PET-MAD-S 1.6 (machine-learned potential) predicts that tetragonal Sn4Au (space group #88) has a heat of formation of 0.1 eV atom⁻¹. Experiment gives Sn4Au (Aea2) a formation enthalpy of -39.5 kJ/mol (by solution calorimetry).

r2SCAN+D3(BJ) gives rhombohedral As8Te3 (space group #166) ((0001) biaxial strain, ε = -4.5%) a computed E_gap of 0.0 eV.

MACE-MPA-0 (machine-learned potential) predicts that Rh5Ag3 (space group Pmm2) has a compression modulus of 145 GPa.

LDA predicts that trigonal PtFeBaO6 (space group #163) (AFM, alternating (0001) planes) (remark: doubtful) has an electronic DOS in a window of about ±0.4 eV centered on the Fermi energy of 0.541 states/eV per atom.

r²SCAN gives orthorhombic Al3Ru4Ta (space group #65) a heat of formation of -0.8 eV atom⁻¹.

PET-MAD-S 1.6 (machine-learned potential) predicts that monoclinic Zn3SeTe2 (space group #9) (remark: without LO-TO splitting) has an ω_max(Γ) of 207 1/cm.

mBEEF gives ErAgTe2 (space group P-421m) (at 1 GPa) a computed E_gap of 0.0 eV.

r²SCAN gives rhombohedral SnCr2NiO6 (space group #146) ((11-20) biaxial strain, ε = +1.5%) a lattice parameter a of 5.155 angstrom, a c lattice constant of 13.96 angstrom, a volumetric mass density of 5.935 g/cc, a mean nearest-neighbour distance of 1.994 angstrom, a min. Sn–1NN distance of 2.029 angstrom and a longest center-to-vertex distance in the Sn coordination polyhedron of 2.151 angstrom.

r²SCAN predicts that orthorhombic Al2PtCo3Ir2 (space group #47) has a longest center-to-vertex distance in the Ir coordination polyhedron of 2.736 angstrom.

GGA-PBEsol gives tetragonal AlMnSi (space group #129) (remark: without LO-TO splitting) an ω_max(Γ) of 404 1/cm.

r²SCAN gives tetragonal CrN (space group #139) an average volume per atom of 9 Å^3/atom. Experimentally, CrN (Fm-3m) has a volume of 8.92 Å³/atom (diffraction).

r²SCAN gives orthorhombic Bi2AlGa (space group #25) ((001) biaxial strain, ε = -3%) a longest center-to-vertex distance in the Ga coordination polyhedron of 2.724 angstrom and an out-of-plane strain ε_⊥ for the (001) orientation of 2.825 %.

GFN1-xTB (tight binding) gives W4TeS7 (space group R3m) (remark: doubtful: it relaxed to a cell whose proportions differ from the given one's by over 8%) a hole effective mass (harmonic mean over directions) of 0.457 m_0.

HSE gives tetragonal Fe3MnS4 (space group #111) (in the unit cell of MnFe3Se4) a total magnetic moment per atom of 0.1 μ_B/atom.

AM05 gives tetragonal Ru8Mo (space group #139) (remark: doubtful: it includes the strain energy of another functional's geometry) a heat of formation of 0.1 eV atom⁻¹.

mBJ gives orthorhombic Ga3Al5N8 (space group #21) a strong optical absorption onset E_onset at 10 μm⁻¹ of 5.846 eV, an optical reflectance for 589 nm light of 14.91 %, a n at 589 nm of 2.258, an imaginary refractive index (589 nm) of 0.000, a n at 193 nm of 2.953 and an imaginary refractive index (193 nm) of 0.219.